Simulation summary

| crystal | symmetry | system | method | remark | result | experiment |
|---|---|---|---|---|---|---|
| wurtzite ZnTe | - | - | HSE06 | - | theoretical widest gap near the Fermi level 2.265 eV; theoretical gap between filled and empty levels 2.265 eV | ZnTe (P63mc): band gap 2.3 eV (nanostructure, micro-photoluminescence of single nanowires at room temperature) |
| Sn3PtS7Se | Cm, no. 8 | - | MN15-L | - | theoretical widest gap near the Fermi level 1.151 eV; theoretical gap between filled and empty levels 1.151 eV | - |
| MgZn2S3 | I-4m2 | - | HSE06@PBE | - | theoretical widest gap near the Fermi level 3.599 eV; theoretical gap between filled and empty levels 3.599 eV | - |
| BaCu2O2 | I41/amd, no. 141 | Ag replacing Cu, 1/12 substitution | HSE06 | - | theoretical widest gap near the Fermi level 2.666 eV; theoretical gap between filled and empty levels 2.666 eV | - |
| In3AlN4 | Pmn21 | - | PBEsol | - | theoretical widest gap near the Fermi level 0.291 eV; theoretical gap between filled and empty levels 0.291 eV | - |
| FeAsO4 | P-1 | - | RS-DDH | - | theoretical widest gap near the Fermi level 4.474 eV; theoretical gap between filled and empty levels 4.474 eV; largest spin moment on one atom 4.057 μB | FeAsO4 (P21/c): ordered moment 4.01 μB (for Fe, 4.2 K, time-of-flight neutron powder diffraction) |
| SrCa2N2 | P-3m1 | - | AM05 | - | theoretical widest gap near the Fermi level 1.627 eV; theoretical gap between filled and empty levels 1.627 eV | - |
| Be2Cd5GaSe8 | P1 | close pair | HSE06 | - | theoretical widest gap near the Fermi level 1.426 eV; theoretical gap between filled and empty levels 1.426 eV | - |
| GaAl7P7As | Cm, no. 8 | - | AM05 | - | theoretical widest gap near the Fermi level 1.430 eV; theoretical gap between filled and empty levels 1.430 eV | - |
| chalcopyrite CuGaS2 | - | Rh replacing Cu, 1/8 substitution | HLE16 | doubtful | theoretical widest gap near the Fermi level 0.562 eV | undoped CuGaS2 (chalcopyrite, I-42d): band gap 2.4 eV (direct) |
| Sc3Ga3Al2N8 | Cmm2, no. 35 | neutral vacancy on the Ga sublattice (site 2 of 2), 32-atom host supercell | r2SCAN | doubtful | theoretical widest gap near the Fermi level 0.790 eV; theoretical gap between filled and empty levels 0.783 eV | - |
| CsGeBrI2 | P1, no. 1 | neutral antisite I on the Ge sublattice, 30-atom host supercell | HSE06 | - | theoretical widest gap near the Fermi level 0.219 eV; theoretical gap between filled and empty levels 0.000 eV | - |
| VS2N3Cl2 | P-1, no. 2 | - | DD-r2SCANH | - | theoretical widest gap near the Fermi level 2.231 eV; theoretical gap between filled and empty levels 2.231 eV | - |
| Cs2PdBi2 | C2/c, no. 15 | Ba replacing Cs (18-fold site), 1/12 substitution | rev-vdW-DF2 | - | theoretical widest gap near the Fermi level 0.399 eV; theoretical gap between filled and empty levels 0.000 eV | - |
| M'-LuTaO4 | - | - | MS2 | - | theoretical widest gap near the Fermi level 4.248 eV; theoretical gap between filled and empty levels 4.248 eV | - |
| Cd2OSe | I-42d | Cu substituting for Cd, 1 in 16 | HSE06 | - | theoretical widest gap near the Fermi level 0.916 eV; theoretical gap between filled and empty levels 0.916 eV; net spin moment of the cell 1 μB; largest spin moment on one atom 0.574 μB | - |
| GaSi3C3N | Pm | - | B3PW91 | - | theoretical widest gap near the Fermi level 4.050 eV; theoretical gap between filled and empty levels 4.050 eV | - |
| Sb4Se3Te3 | Cm, no. 8 | - | HSE06+D3(BJ) | - | theoretical widest gap near the Fermi level 0.385 eV; theoretical gap between filled and empty levels 0.385 eV | Sb2Se1.5Te1.5 (alloy): optical gap 0.09 eV (optical properties) |
| ZnGa2S4 | P-42m, no. 111 | Ag replacing Zn, 1/4 substitution | HSE06 | doubtful: a hybrid seldom loses a moment, so this one has probably kept a false state from its start | theoretical widest gap near the Fermi level 2.823 eV; theoretical gap between filled and empty levels 0.000 eV; net spin moment of the cell 0.000 μB; largest spin moment on one atom 0.000 μB | - |
| CsAgTeS3 | P21/c, no. 14 | Mg replacing Ag, 1/4 substitution | HSE06 | doubtful | theoretical widest gap near the Fermi level 1.768 eV; net spin moment of the cell 1 μB | undoped CsAgTeS3 (β-KAgTeS3 type): band gap 2.4 eV |
| tavorite LiFeSO4F | P-1, no. 2 | neutral vacancy on the Li sublattice, 32-atom host supercell | r2SCAN | - | theoretical widest gap near the Fermi level 1.914 eV; theoretical gap between filled and empty levels 0.000 eV | - |
| pyrochlore Ca2Ta2O7 | - | Au replacing Ta, 1/8 substitution | B3LYP | doubtful | theoretical widest gap near the Fermi level 1.619 eV | - |
| BaTa2O6 | P4/mmm, no. 123 | - | HSE06 | - | theoretical widest gap near the Fermi level 3.657 eV; theoretical gap between filled and empty levels 3.657 eV | BaTa2O6 (orthorhombic): band gap 4.1 eV |
| Ga2AlAs3 | R3 | In substituting for Al (site 2 of 2), 1 in 4 | r2SCAN+D3(BJ)-ATM | - | theoretical widest gap near the Fermi level 1.024 eV; theoretical gap between filled and empty levels 1.024 eV | - |
| In4AlAs5 | I-4 | - | HSE06 | - | theoretical widest gap near the Fermi level 0.916 eV; theoretical gap between filled and empty levels 0.916 eV | - |
| PoI4 | P-1, no. 2 | - | LDA | - | theoretical widest gap near the Fermi level 1.275 eV; theoretical gap between filled and empty levels 1.275 eV | - |
| Ag2GeS3 | Cm, no. 8 | - | r2SCAN | - | theoretical widest gap near the Fermi level 0.938 eV; theoretical gap between filled and empty levels 0.938 eV | Ag2GeS3 (Cmc21): band gap 2.04 eV (powder, UV-vis diffuse reflectance) |
| Mg2SnSiN4 | I-42m, no. 121 | In replacing Si, 1/5 substitution | r2SCAN | - | theoretical widest gap near the Fermi level 1.814 eV; theoretical gap between filled and empty levels 0.000 eV | - |
| NaCuHf2Se5 | P21/m | - | HSE06 | - | theoretical widest gap near the Fermi level 1.296 eV; theoretical gap between filled and empty levels 1.296 eV | - |
| InGa2AlP4 | I-4, no. 82 | Si replacing P, 1/16 substitution | HSE06 | - | theoretical widest gap near the Fermi level 1.660 eV; theoretical gap between filled and empty levels 0.000 eV | - |
| SnPtS2Se2 | C2 | Ga substituting for Sn, 25% Ga | HSE06 | - | theoretical widest gap near the Fermi level 0.205 eV; theoretical gap between filled and empty levels 0.000 eV | - |
| LiH3NI | P21, no. 4 | neutral vacancy on the H sublattice (site 1 of 3), 24-atom host supercell | rVV10 | - | theoretical widest gap near the Fermi level 2.605 eV; theoretical gap between filled and empty levels 0.850 eV | - |